Q: What does GW (G0W0@PBE) give for tetragonal Al2 Ga3 In1 P6 [P-4m2, No. 115] (-3% (110) biaxial strain)?
A: The calculated minimum direct energy gap is 1.743 eV.

Q: What does PET-OMat-S (machine-learned potential) give for rhombohedral ordered InP0.6As0.4 [R3m, No. 160] (-1.2% (0001) biaxial strain)?
A: The E_strain is 3.054 meV per atom and the average in-plane stress (tensile positive) is -1.480 GPa.

Q: What does PBE+D3(BJ) give for monoclinic Mo1 Re1 S4 [Cm, No. 8] (uniaxial [010] strain of -1.2%)?
A: The volume is 17.0 Å³/atom.

As measured, unstrained Zr0.5Ti0.5O2 (alloy, Pbcn) has a band gap of 3.65 eV (diffuse reflectance at room temperature).
Task: estimate the HSE06 result for monoclinic ordered Zr0.5Ti0.5O2 [Pc, No. 7] (lattice parameters set to HfZrO4 values).
Answer: calculated Eg 4.38 eV

Q: What does PET-OMAD-S (machine-learned potential) give for tetragonal Al2 Pb1 [I4/mmm, No. 139] (remark: doubtful: it relaxed to a cell whose proportions differ from the given one's by over 8%)?
A: The lowest optical-branch frequency at the BZ center (negative for an imaginary mode) is 50.60 cm^-1.

Task: estimate the PBE result for triclinic ordered ZnSn0.25Ge0.25Si0.5N2 [P1, No. 1] (uniaxial [100] strain of -3%).
Answer: calculated Eg 1.95 eV

Q: What does PET-MAD-S 1.6 (machine-learned potential) give for Li4AgF5 [R-3m] (+3% biaxial strain in the (0001) plane)?
A: The volume is 9.6 Å³/atom.

Task: estimate the LDA result for orthorhombic ordered Hf0.5Zr0.5TaSi2 [Pmm2, No. 25].
Answer: volume 16.3 Å³/atom

Task: estimate the LDA result for a sheet of AlN.
Answer: lowest optical-branch frequency at the BZ center (negative for an imaginary mode) 438.7 cm^-1

Task: estimate the r2SCAN result for trigonal Al3 As5 Ga3 Sb1 [P3m1, No. 156] (-2% (0001) biaxial strain) (remark: without LO-TO splitting).
Answer: maximum zone-center phonon frequency (no LO-TO splitting) 388 cm^-1

Q: What does PET-OMat-S (machine-learned potential) give for tetragonal Cl4 Cs1 In1 [P4_2/nmc, No. 137] (-1.5% (001) biaxial strain)?
A: The E_strain is 0.758 meV per atom and the average in-plane stress (tensile positive) is -0.207 GPa.

Q: What does PBE+U give for orthorhombic Nb1 O7 Sr2 V1 [Cmc2_1, No. 36]?
A: The magnetic moment is 0.00 Bohr magnetons per atom.

Task: estimate the PET-OMAD-S+D3(BJ) (machine-learned potential) result for rhombohedral ordered ScGa0.5Al0.5S3 [R3, No. 146] (uniaxial [0001] strain of +2%).
Answer: volume 18.7 Å³/atom

As measured, unstrained Sb2 Te3 (R-3m) has a volume of 31.24 Å³/atom (diffraction).
Q: What does PET-MAD-S 1.6+D3(BJ) (machine-learned potential) give for rhombohedral Sb2 Te3 [R-3m, No. 166] (-1% (0001) biaxial strain)?
A: The volume is 32.5 Å³/atom.

Q: What does PBE+D3(BJ) give for hexagonal Al1 O2 Se2 V1 [P-6m2, No. 187] (6 GPa)?
A: The volume is 13.5 Å³/atom.

Experiment gives unstrained Cr1 N1 (orthorhombic, Pnma) an ordered moment of 2.4 μB (for Cr).
Q: What does LDA give for hexagonal Cr1 N1 [P-6m2, No. 187] (lattice parameters set to WN values)?
A: The density of states N(E) averaged over approximately EF ± 0.2 eV is 0.888 states/eV per atom, the Fermi velocity averaged over the Fermi surface is 2.791 10⁵ m/s, the DOS spin polarization near EF is -5.05 % and the maximum spin magnetic moment on a single atom is 0.149 μ_B.

Task: estimate the rigid-ion Morse (force field) result for GeSiO4 [Cmmm] (+2% biaxial strain in the (100) plane, other dimensions held).
Answer: E_strain 15.13 meV per atom and average in-plane stress (tensile positive) 13.00 GPa

Q: What does PBEsol give for W2RuFe3 [Ama2] (+1% biaxial strain in the (010) plane) (remark: doubtful)?
A: The density of states N(E) averaged over approximately EF ± 0.4 eV is 1.143 states/eV per atom, the DOS spin polarization near EF is 6.64 %, the maximum spin magnetic moment on a single atom is 1.310 μ_B, the E_strain is 3.810 meV per atom and the average in-plane stress (tensile positive) is 5.086 GPa.

When Cu (Fm-3m) is measured, the bulk modulus is 135.3 GPa (single crystal, from literature single-crystal elastic constants).
Q: What does PBEsol give for face-centered cubic Cu?
A: The bulk modulus K is 175 GPa.

Q: What does HSE06@PBE give for a 2D slab of Mo1 S1 Se1 (biaxial strain ε∥ = +4.8%)?
A: The electron affinity (EA) is 4.21 eV.

Task: estimate the MACE-MPA-0 (machine-learned potential) result for orthorhombic O3 Rb1 Ta1 [Amm2, No. 38].
Answer: formation energy per atom -2.72 eV per atom

Task: estimate the PET-OMat-S (machine-learned potential) result for monoclinic Ge1 O8 Si2 Zr1 [P2/m, No. 10] (-1% (100) biaxial strain).
Answer: volume 9.6 Å³/atom

Q: What does PBE give for cubic Ag2 Li1 P1 [Fm-3m, No. 225]?
A: The density of states N(E) averaged over approximately EF ± 0.2 eV is 0.121 states/eV per atom.

Q: What does LDA give for orthorhombic ordered Sn0.25Ge0.25Si0.5O2 [Imm2, No. 44] (ε_biax = +2.4% in the (100) plane, all other strains zero)?
A: The calculated Eg is 1.98 eV.